alpha-Sn, uniaxial strain ε = +2% along [111] by PET-OMat-S (machine-learned potential) (remark: without LO-TO splitting) -> top zone-centre optical mode 176 cm-1 [measured: Sn (diamond cubic (alpha-Sn), Fd-3m): highest zone-centre phonon 198 cm⁻¹ (film, 300 K, Raman spectroscopy)]